DFT results

PBEsol predicts that Ga5P4Sb [R3m] has a volume of 21.7 A^3/atom.

TM gives Cu2IrMg [No. 123] a volume of 13.1 A^3/atom.

BEEF-vdW gives AgAlMo2Ru4 [No. 166] a volume of 14.9 A^3/atom.

PET-OMat-S (machine-learned potential) gives NaLaAuP [F-43m] a volume of 23.4 A^3/atom.

r2SCAN gives MoCo3 [Pm-3m] a volume of 11.3 A^3/atom. Experimentally, MoCo3 (P63/mmc) has a volume of 11.69 Å³/atom (diffraction).

MACE-MPA-0 (machine-learned potential) predicts that Al3Cu4Ir [No. 156] has a volume of 13.6 A^3/atom.

optB86b-vdW predicts that ordered Zr2Si0.5Ge0.5 [No. 97] has a volume of 19.5 A^3/atom.

MACE-MPA-0 (machine-learned potential) gives stannite Cu2HgS4Sn a volume of 22.0 A^3/atom.

PBEsol predicts that spinel tritin tetranitride [No. 227] has a volume of 13.2 A^3/atom.

AM05 predicts that ordered PtAl0.75Ga0.25Ge [No. 215] has a volume of 17.3 A^3/atom.

r2SCAN gives ordered Mg0.75Hg0.25O [No. 25] a volume of 12.6 A^3/atom.

optB88-vdW gives InGa3As2Sb2 [Amm2] (at 4 GPa) a volume of 26.3 A^3/atom.

PBEsol gives BaHfNa2SSe3 [No. 8] a volume of 26.5 A^3/atom.

r2SCAN predicts that Cd2HgZnSTe3 [Amm2] has a volume of 31.0 A^3/atom.

vdW-DF2 predicts that Ag2HgS4Sn [No. 121] (uniaxial strain ε = -1% along [001]) has a volume of 27.8 A^3/atom.

PET-OMAD-S+D3(BJ) (machine-learned potential) predicts that Cs2RbRhCl6 [Fm-3m] has a volume of 29.1 A^3/atom.

WC predicts that PtRh2Ru [No. 119] has a volume of 13.9 A^3/atom.

HISS predicts that CuGa3Sb2Te2 [No. 115] has a volume of 27.8 A^3/atom.

HSE03 gives Al2As3B [No. 44] (-0.5% (100) biaxial strain) a volume of 19.4 A^3/atom.

HSE06 gives AgAuNi3Sn [No. 160] a volume of 15.0 A^3/atom.

PBEsol gives Cu2MgS3SiTe [No. 8] a volume of 20.1 A^3/atom.

PET-OMat-S (machine-learned potential) gives Ir4P4Te3S [R3] a volume of 18.0 A^3/atom.

HISS+SOC predicts that NbW2 [No. 63] has a volume of 16.4 A^3/atom.

LDA predicts that BeMg3S2Se2 [No. 160] has a volume of 21.4 A^3/atom.

SevenNet-l3i5 (machine-learned potential) predicts that CoHfZn [No. 63] (uniaxial strain ε = +0.75% along [100]) has a volume of 15.2 A^3/atom.

r2SCAN predicts that Li2MgSSe3Si [No. 8] has a volume of 22.5 A^3/atom.

r2SCAN+D3(BJ) predicts that ordered Rb2Se0.5Te0.5 [No. 166] has a volume of 46.5 A^3/atom.

PBEsol gives BaSrHf2O6 [R3] a volume of 15.1 A^3/atom.

PBEsol predicts that ordered Sn0.5Ge2.5Pb [No. 35] has a volume of 28.5 A^3/atom.

PET-OMat-S (machine-learned potential) gives ordered SnPTe0.5Se0.5 [No. 44] a volume of 26.2 A^3/atom.

r2SCAN gives zinc-blende gallium mononitride [No. 216] a volume of 11.4 A^3/atom. Measurements on GaN (P63mc) find a volume of 11.52 Å³/atom (diffraction).

r2SCAN predicts that Ag2PbGeCl6 [R3] has a volume of 27.8 A^3/atom.